Simulation summary

Calculations on Hf6CoBi2 (P-62m, hexagonal) (ε_biax = +3% in the (0001) plane) with PBEsol yield a volume per atom of 21.3 Å3/atom. Calculations on Ga4Al3As7 (Cm, monoclinic) (Cm-type order, 48% pairs of dissimilar atoms) with MACE-MPA-0 (machine-learned potential) yield a lowest zone-centre optic mode frequency (negative when imaginary) of 64.21 1/cm. Calculations on Hf3Ge3N8 (R-3m) with PET-OMAD-S (machine-learned potential) yield a lowest zone-centre optic mode frequency (negative when imaginary) of 52.37 1/cm. Calculations on CdSiO3 (R-3c, rhombohedral) with GW (G0W0@PBEsol) yield a calculated bandgap of 4.02 eV. Experiment gives CdSiO3 (P21/c) a band gap of 5.1 eV (powder, 10 K, synchrotron UV-VUV luminescence excitation edge). Calculations on SnCSi6 (R3m, rhombohedral) (ε_biax = +1.5% in the (0001) plane) with GFN1-xTB (tight binding) yield a mean density of states in a window of roughly ±0.2 eV centred on E_F of 0.242 states/eV per atom, an energy difference ΔE with respect to the unstrained lattice of 4.113 meV/atom and an average in-plane stress (tensile positive) of 2.305 GPa. Calculations on SnSi5Ge6 (Cm, monoclinic) (-1.2% uniaxial strain parallel to [100]) with GFN1-xTB (tight binding) yield a volume per atom of 23.7 Å3/atom. With PBEsol, we obtain for HoOs2Sn2 (I4/mmm, tetragonal) a magnetic moment per atom of 0.72 μ_B/atom. Calculations on cubic perovskite PbGeO3 with PBE yield a lowest zone-centre optic mode frequency (negative when imaginary) of 58.94 1/cm. With LDA, we obtain for Li2TaNbO6 (R-3, rhombohedral) a hole effective mass (harmonic mean over directions) of 1.642 m_0. With PBE, we obtain for CdMg3S2Se2 (Cmm2, orthorhombic) (ε_biax = -0.75% in the (001) plane) a volume per atom of 25.8 Å3/atom. With optB86b-vdW, we obtain for AlN (F-43m) an incompressibility of 199 GPa. In experiments on AlN (P63mc), the bulk modulus is 205 GPa. With PBEsol+U, we obtain for Sr2Mn2O5 (Pbam, orthorhombic) (ε_biax = +1.5% in the (010) plane) (remark: not the ground state; doubtful: so small a gap may close between the k-points) a calculated bandgap of 0.03 eV.